Computed values

Q: What does HSE give for open-framework Si (Si24) (Cmcm)?
A: The calculated widest gap near the Fermi level is 1.059 eV and the calculated gap between filled and empty levels is 1.059 eV.
Measurements on it find a band gap of 1.3 eV (Si24, orthorhombic, direct, approximate value).

Task: estimate the r2SCAN+D3(BJ) result for Bi7As (R3m).
Answer: volume 34 Å³ per atom

Q: What does HSE06@PBE give for the (11-20) surface of GaAlP2 (R3m) (7.7 Å film)?
A: The electron affinity is 4.0 eV.

Task: estimate the GGA-PBEsol result for Sn₄GeS₃Te₂(010) (R3m) (8.3 Å thick film).
Answer: calculated smallest direct gap 0.924 eV

Q: What does GGA-PBEsol give for InAlPAs (R3m)?
A: The calculated band gap is 1.2 eV.

Task: estimate the PBE+D3(BJ) result for a 2D form of alpha-tin monoxide (P4/nmm) (2-layer stack).
Answer: calculated smallest direct gap 2.191 eV
When bulk SnO (P4/nmm) is measured, the smallest direct gap is 2.5 eV.

Task: estimate the r²SCAN result for WHfO₄(010) (Pmmm) (10.3 Å thick film).
Answer: density of states within about 0.2 eV of the Fermi level 0.595 states/eV per atom

Q: What does r²SCAN give for ThCr2Si2-type Ir₂YSi₂?
A: The density of states within about 0.2 eV of the Fermi level is 0.308 states/eV per atom.

Task: estimate the r2SCAN+rVV10 result for Sb_Se in trigonal selenium (1 in every 27 substituted) (remark: doubtful: it includes the strain energy of another functional's geometry).
Answer: substitution energy 0.2 eV

Task: estimate the r²SCAN result for a neutral Se-on-Ga antisite (next to 1 Ga and 3 Se) in Ga2SeS (P63mc) (under -1.5% of biaxial strain in the (0001) plane, 32-atom cell) (remark: doubtful).
Answer: net spin moment of the cell 0.045 μB and largest spin moment on one atom 0.006 μB

Q: What does GGA-PBEsol give for the (11-20) surface of Ti2Sn (P63/mmc) (4.7 Å film)?
A: The surface energy is 1.5 J/m².

Q: What does GGA-PBE give for In3GaSe5S (P1) (remark: doubtful)?
A: The density of states within about 0.4 eV of the Fermi level is 0.044 states/eV per atom.

Task: estimate the PBE+D3(BJ) result for Br_Se in BiSb₃SeTe₅ (R3m) (1 in every 4 substituted).
Answer: lattice constant a 4.291 Å, lattice constant c 59.06 Å, mean distance from the doped site to its 3 nearest neighbours 3.058 Å and change in volume per atom 0.938 %

Q: What does r2SCAN+rVV10 give for ScGeSbTe₄ (R3m) (remark: doubtful: it includes the strain energy of another functional's geometry)?
A: The energy of formation is -0.3 eV per atom.

Q: What does GGA-PBE give for NbTl₃Se₄ (I4̄3m)?
A: The lattice constant a is 8.041 Å.

Task: estimate the GGA-PBEsol result for In_Sn (site 1 of 3) in ordered Sn₀.₇₅Ge₀.₂₅O₂ (P2) (1 in every 6 substituted).
Answer: lattice constant a 4.655 Å, lattice constant b 5.687 Å, lattice constant c 5.181 Å, mean distance from the doped site to its 6 nearest neighbours 2.153 Å and change in volume per atom 1.497 %

Task: estimate the SevenNet-0 (machine-learned potential) result for BaGe₅ (Imma).
Answer: energy of formation -0.2 eV per atom

Task: estimate the GGA-PBEsol result for N_S (site 1 of 4) in Zn₅MgS₄Te₂ (P3m1) (8.33% N-doped) (remark: doubtful).
Answer: net spin moment of the cell 0.250 μB and largest spin moment on one atom 0.040 μB

Q: What does PBEsol+D3(BJ) give for HgCd₂STe₂(010) (Imm2) (8.9 Å thick film)?
A: The electron affinity is 4.6 eV.

Task: estimate the r²SCAN result for Au_Pd in pyrite-type palladium diarsenide (1 in every 8 substituted).
Answer: density of states within about 0.4 eV of the Fermi level 0.241 states/eV per atom

Q: What does rVV10 give for a 2D form of C (carbon) (R3̄m) (1L) (remark: doubtful)?
A: The work function is 4.3 eV.
In the lab, C (graphene monolayer, P63/mmc) shows a work function of 4.4 eV (monolayer, UPS).

Q: What does vdW-DF-cx give for the (010) surface of ZrS2 (P21/c) (6.3 Å film)?
A: The electron affinity is 3.4 eV.

Task: estimate the PET-MAD-S 1.6 (machine-learned potential) result for Ta2VSi6 (C222).
Answer: volume 14 Å³ per atom

Q: What does MACE-MPA-0 (machine-learned potential) give for the (010) facet of VO₂ (vanadium dioxide) (Pnma) (3.8 Å thick film)?
A: The surface energy is 0.4 J/m².